Al2InGa9Se3S9 (P31m) was studied in MACE-MPA-0+D3(BJ) (machine-learned potential), where its VRH shear modulus G equals 22.58 GPa, its polycrystalline Young's modulus (Hill) equals 56.27 GPa, its maximum phonon frequency at Γ (simulation cell) equals 416.9 cm-1, its mixing energy relative to InGa3SeS3 and AlGa3SeS3 in the P3m1 structure equals -4.071 meV per atom and its Poisson's ratio (Hill) equals 0.246.

Within PBE, Ti2TaVGe4Si4 (C222, no. 21) is found to have a DOS within ~0.4 eV of E_F of 0.350 states/eV per atom and a mixing energy relative to TiTaGe2Si2 and TiVGe2Si2 in the F222 structure of 1.545 meV per atom.

Within PBEsol, Pb substituting for Li (site 1 of 2) in Li2TaNbO6 (R3) (1 in 8) (remark: doubtful: it includes the strain energy of another functional's geometry) is found to have a substitution energy of 4.24 eV.

Neutral Va_Cd (site 1 of 2) in CdZn2Se3 (P3m1, no. 156) (48-atom simulation cell) was studied in r2SCAN+D3(BJ)-ATM (remark: doubtful), where its total magnetic moment per cell equals 0.222 μ_B and its largest on-site spin moment equals 0.016 μ_B.

Within PBEsol, a neutral Cu vacancy in AgCuAl2 (P2/m) (32-atom cell, from the pure elements) (remark: doubtful: it includes the strain energy of another functional's geometry) is found to have a formation enthalpy of 0.79 eV.

Within PBEsol, neutral Va_Zr in ordered Hf0.5Zr0.5O2 (Pc, no. 7) (24-atom simulation cell) (remark: doubtful) is found to have a total magnetic moment per cell of 0.374 μ_B and a largest on-site spin moment of 0.093 μ_B.

Within PBEsol, ordered Ge1.5SnSi0.5N4 (Pm, no. 6) is found to have an average high-frequency dielectric constant of 5.671.

Within optB88-vdW, neutral Hf_Ta (site 1 of 2) in HfTa3C4 (R-3m, no. 166) (32-atom simulation cell) is found to have a DOS within ~0.4 eV of E_F of 0.286 states/eV per atom.

Within r2SCAN, the cubic TaC(001) surface (thickness t = 13.3 Å) is found to have a DOS within ~0.2 eV of E_F of 0.261 states/eV per atom.

RbKSeBr3Cl3 (R3m) was studied in r2SCAN+D3(BJ), where its ΔE_f equals -1.29 eV per atom.

Experimentally, FeCl3 (R-3) has an ordered moment of 4.3 μB (for Fe, 4.2 K, neutron diffraction). Within HSE06, molysite (FeCl3) (R-3, no. 148) (remark: not the ground state) is found to have a largest on-site spin moment of 4.119 μ_B.

Within PBE, the MoCrSiGe(001) surface (P2_1, no. 4) (thickness t = 14.5 Å) is found to have an average nearest-neighbour interatomic distance of 2.442 Å, a height difference between the highest and lowest nuclei in the film of 13.44 Å and a shortest nearest-neighbor distance of 2.351 Å.

Mo3Fe2CoB3 (Amm2, no. 38) was studied in TPSS (remark: doubtful: it includes the strain energy of another functional's geometry), where its mixing energy relative to MoFeB and MoCoB in the P-62m structure equals -2.647 meV per atom.

the kesterite Ag2ZnSiSe4(100) surface (thickness t = 12.0 Å) was studied in optB88-vdW (remark: doubtful: it includes the strain energy of another functional's geometry), where its surface formation energy equals 0.58 J/m².

Within HSE06@PBE, the ordered Cd0.5Zn0.5Se(11-20) surface (P3m1, no. 156) (thickness t = 8.3 Å) is found to have a valence band maximum below the vacuum level of 6.45 eV.

ordered Al0.5In1.5O3 (Cm, no. 8) was studied in PBE, where its calculated energy gap equals 0.95 eV.

the Zn3SO2(110) surface (Cmc2_1, no. 36) (thickness t = 5.1 Å) was studied in rev-vdW-DF2, where its EA equals 4.49 eV.

the brannerite-type CdV2O6(010) surface (C2/m, no. 12) (thickness t = 5.3 Å) was studied in PBE, where its calculated lowest direct bandgap equals 2.152 eV.

The (100) surface of D022 TiAl3 (I4/mmm) (9.5 Å film) was studied in r2SCAN (remark: doubtful: it includes the strain energy of another functional's geometry), where its surface formation energy equals 1.97 J/m².

Li3InCo2O6 (C2/m, no. 12) was studied in PBE+U, where its CBM effective mass equals 1.91 m0.

A sheet of H2ZnO2 (P-3m1) (2 layers) was studied in PBEsol+D3(BJ)+U, where its valence band maximum below the vacuum level equals 4.05 eV.

Within MACE-MPA-0+D3(BJ) (machine-learned potential), the ordered MgSe0.25Te0.75(11-20) surface (P3m1, no. 156) (thickness t = 9.0 Å) is found to have a surface formation energy of 0.45 J/m².

The (100) surface of Sr2InSbN4 (C2/m) (5.8 Å film) was studied in WC (remark: doubtful: it includes the strain energy of another functional's geometry), where its surface formation energy equals 2.00 J/m².

Within optB88-vdW, the InSc2N3(11-20) surface (P3m1, no. 156) (thickness t = 6.9 Å) is found to have an EA of 3.12 eV.